First-principles data

[r²SCAN+D4] AuGeTe (P-3m1): volume = 28.1 Å³/atom
[r²SCAN] YNi2Al3 (Cmcm): volume = 15.9 Å³/atom
[r²SCAN] Pd3Bi2As (Cmc21): volume = 20.5 Å³/atom
[r²SCAN+rVV10] (H3O)4RhHfF12 (P-1): volume = 9.7 Å³/atom
[r²SCAN] In2(CN2)3 (R-3c): volume = 14.1 Å³/atom
[HSE] corundum-type In2O3: volume = 12.7 Å³/atom; vs lab value: volume 12.61 Å³/atom (diffraction)
[r²SCAN] YGa3S6 (R-3): volume = 20.9 Å³/atom
[r²SCAN] Mg3Al4Hf(HPO4)4(PO4)4·8H2O (P1): volume = 10.0 Å³/atom
[r²SCAN] Ba3IrO5 (Immm): volume = 16.7 Å³/atom
[r²SCAN+rVV10] ordered Cd0.75Zn0.25Te (I-42m): volume = 32.8 Å³/atom
[r²SCAN+rVV10] ordered InTe0.5S0.5 (P-6m2): volume = 30.8 Å³/atom
[r²SCAN] Ti2MoHg (P4/mmm): volume = 17.1 Å³/atom
[r²SCAN] AgHgVO4 (C2): volume = 14.2 Å³/atom; vs lab value: volume 14.04 Å³/atom (293 K, diffraction)
[r²SCAN] Fe3GaN (R-3m): volume = 11.1 Å³/atom
[HSEsol] Bi2Ge3O9 (P63/m): volume = 14.7 Å³/atom; vs lab value: volume 14.86 Å³/atom (diffraction)
[r²SCAN+rVV10] ordered GeTe0.2Se0.8 (R3m): volume = 23.8 Å³/atom
[r²SCAN+rVV10] BaAgInSn2 (I4mm): volume = 28.2 Å³/atom
[BEEF-vdW] Sr3Sn5 (Cmcm): volume = 32.9 Å³/atom; vs lab value: volume 30.90 Å³/atom (diffraction)
[r²SCAN+U] Ba16Co15VO48 (P-1): volume = 13.3 Å³/atom
[r²SCAN] BiGa2Se4 (P4/nnc): volume = 28.0 Å³/atom
[r²SCAN] TaSbO4 (Pnna): volume = 13.7 Å³/atom; vs lab value: volume 13.37 Å³/atom (diffraction)
[r²SCAN+rVV10] In4As3Se (I-42m): volume = 29.5 Å³/atom
[r²SCAN+rVV10] Zr2GeTe (P63/mmc), no spin: volume = 22.4 Å³/atom
[optB86b-vdW] SnTe (Cmcm): volume = 31.6 Å³/atom; vs lab value: SnTe (Fm-3m): volume 31.55 Å³/atom (diffraction)
[r²SCAN] Mg3BN3 (P4/mmm): volume = 10.6 Å³/atom; vs lab value: Mg3BN3 (P63/mmc): volume 12.46 Å³/atom (diffraction)
[r²SCAN] Mg5ZnN4 (Pmmn): volume = 12.1 Å³/atom
[r²SCAN] Ta5Ga3 (I4/mcm): volume = 16.6 Å³/atom
[HSEsol] ordered AlSb0.25As0.75 (P-43m): volume = 24.0 Å³/atom
[HSE] Sn2Nb2O7 (C2/m): volume = 14.5 Å³/atom
[r²SCAN] YAs15O24 (Pm): volume = 17.4 Å³/atom
[r²SCAN] NiFeGaO4 (P4122): volume = 10.2 Å³/atom
[r²SCAN] Nb3GeN (Cmcm): volume = 14.5 Å³/atom